Calculated properties

crystal, space group, case, experimental value, theory, remark, computed band gap [eV]
orthorhombic Ge2N2O, Cmc2_1, -, -, DD-PBE0, -, 5.27
tetragonal La2Ru2GeSi, P4mm, at 4 GPa, -, r2SCAN, -, 0.00
orthorhombic K3H2F, Immm, at 4.5 GPa, -, HSE06, -, 5.16
tetragonal Ag4Sn, I4/m, -, -, HSE06, -, 0.00
trigonal Ta5NbC3, P3m1, -, -, HSE06, -, 0.00
Ga2SiO5, Cmcm, -, -, HSE06, -, 5.14
trigonal B2AsP, P3m1, 3 + 3 superlattice, -, HSE06, -, 1.66
BaInAs, P3m1, on the lattice of BaInSb, -, HSE06, -, 1.02
α-SnS, Pnma, "+2% biaxial strain in the (100) plane, other dimensions held", "unstrained SnS (orthorhombic, Pnma): band gap = 1.08 eV (single crystal, 300 K, indirect, optical absorption)", PBEsol, doubtful: it relaxed to a cell whose proportions differ from the given one's by over 8%, 0.84
orthorhombic W3V, Cmcm, on the lattice of Nb3V, -, HSE06, -, 0.00
ZnHgSeTe, Cm, -, -, HSE06, -, 0.30
GaAl2N3, Imm2, "+2% biaxial strain in the (001) plane, other dimensions held", "GaAl2N3 (alloy, P63mc): band gap = 4.87 eV (film, optical transmittance and reflectance)", DD-r²SCANH, -, 4.94
monoclinic Cu2ZnY2Se5, Cm, on the lattice of Cu2ZnIn2Se5, -, r²SCANh, -, 1.59
trigonal YGa4AlAs6, P3m1, -, -, HSE06, -, 1.25
MgLuZn, P-62m, -, -, r2SCAN, -, 0.00
monoclinic Zr2Ti2Se7S, Cm, -, -, r²SCAN+D3(BJ), doubtful: the gap is so narrow that the bands may be crossed or inverted, 0.07
trigonal SiGeSb, P-3m1, -, -, HSE12s+SOC, -, 0.00
Cs2KRbSeS, I212121, -, -, r²SCAN+rVV10+SOC, -, 2.04
GaCl, Cmcm, -, -, LDA, doubtful: it relaxed to a cell whose proportions differ from the given one's by over 8%, 0.32
rhombohedral Pb3MgSe2Te2, R3m, on the lattice of Pb3CdSe2Te2, -, LDA, -, 0.47
monoclinic HfPtS4, C2/m, -, -, HSE06+D3(BJ), -, 1.00
CdHg2ZnTe2S2, Cm, -, -, r2SCAN, -, 0.24
rhombohedral Zn7Se3Te4, R3m, -, -, HSE06, -, 1.43
rhombohedral In3AlP4, R3m, on the lattice of In3AlAs4, "In3AlP4 (alloy, P63mc): band gap = 2.05 eV (nanostructure, 300 K, cathodoluminescence)", DD-r²SCANH+SOC, -, 1.30
tetragonal Zr2Si, I4/mcm, "+1.6% biaxial strain in the (001) plane, other dimensions held", "unstrained Zr2Si (tetragonal, I4/mcm): band gap = 0 eV (metallic, no gap)", HSE06, -, 0.00
cubic Fr2AgGaF6, Fm-3m, -, -, PBEsol, -, 2.49
tetragonal Al2LaPtGa, I4mm, -, -, HSE06, -, 0.00
monoclinic Al2S3, C2/m, -, Al2S3 (P61): band gap = 4.1 eV, r2SCAN, -, 2.05
rhombohedral Pb2CdSnTe4, R-3m, -, -, PBE0, -, 1.04
rhombohedral Al7NAs6, R3, -, -, HISS, -, 2.25
LuSbO4, P2/c, -, -, HSE06, -, 4.47
tetragonal LiAlI4, I-4, -0.5% biaxial strain in the (100) plane, -, PBEsol, -, 3.53